Q: What does mBJ give for hexagonal lutetium(III) phosphate (LuPO4) in P6222, hexagonal?
A: The calculated direct band gap is 8.603 eV.
Experimentally, LuPO4 (I41/amd) has an optical gap of 8.6 eV (host exciton creation energy).